Computed values

[SevenNet-0 (machine-learned potential)] Li-Ni compound LiNi2 [Fd-3m]: cell volume per atom = 11.9 A^3/atom
[DFT (PBEsol)] Mg5ZnSe3Te3 [P3m1]: conduction-band effective mass = 0.17 m0
[AM05] Zn2SSe [Cm] (remark: doubtful: it includes the strain energy of another functional's geometry): ΔE relative to the Cm ordered structure (44% unlike pairs) = 1.096 meV atom⁻¹
[DFT (PBEsol)] Ag-In-Sn compound Ag5In2Sn [I4/mmm]: density of states within about 0.2 eV of the Fermi energy = 0.307 states/eV per atom
[DFT (PBEsol)] tantalum cobalt silicide Ta5CoSi2 [P-4m2]: formation energy = -0.29 eV per atom
[MACE-MPA-0 (machine-learned potential)] Fe-Mn compound Fe5Mn3 [I4/mmm] (remark: without LO-TO splitting): highest phonon wavenumber at q = 0 (without LO–TO splitting) = 216 cm^-1
[SevenNet-0 (machine-learned potential)] strontium indium selenide Sr2In2Se5 [Ima2]: bulk modulus K = 36 GPa
[GAM] SrHfF6 [R-3]: cell volume per atom = 21.8 A^3/atom [experiment: SrHfF6 (P21/c): volume = 15.94 Å³/atom (293 K, diffraction)]
[rev-vdW-DF2] GeBr4 [C2/c]: conduction-band effective mass = 0.81 m0
[hybrid DFT (HSE06)] VMo3Se5Te3 [P3m1]: net spin moment = 0.15 μB per atom
[rVV10] Kr [Fm-3m], at 6 GPa: computed min. direct gap = 7.253 eV [experiment: Kr (solid, Fm-3m) at ambient pressure: band gap = 11.7 eV (20 K, optical absorption)]
[r²SCAN+D3(BJ)] Bi8TeSe3P2 [Pm]: cell volume per atom = 29.2 A^3/atom
[PBEsol+SOC] K4IrS4 [C2/m] (remark: not the ground state): density of states within about 0.2 eV of the Fermi energy = 0.540 states/eV per atom, largest local spin magnetic moment μ_spin = 1.174 μB, magnitude of the largest atomic orbital magnetic moment = 0.315 μB
[DFT (r2SCAN)] Ta-W-Cr compound TaW4Cr4 [I4/mmm], (001) plane strained biaxially by +2%, remaining dimensions unchanged: average nearest-neighbor distance = 2.633 Å, minimum first-shell coordination distance d_min of Ta = 2.719 Å, distance from Ta to its farthest first-shell neighbor = 3.055 Å
[PET-MAD-S 1.6 (machine-learned potential)] Hf-Pd-Ga compound HfPd9Ga2 [P4/mmm], in the HfPd9Sn2 lattice: G_Hill = 46.19 GPa, modulus of elasticity (Hill average) = 122.4 GPa, elastic stiffness coefficient c11 = 166.2 GPa, elastic stiffness coefficient c12 = 99.38 GPa, elastic stiffness coefficient c13 = 91.42 GPa, elastic stiffness coefficient c33 = 150.8 GPa
[hybrid DFT (HSE06)] MgLa2HfO6 [R-3]: computed min. direct gap = 6.453 eV, hole effective mass (harmonic mean over directions) = 1.053 m0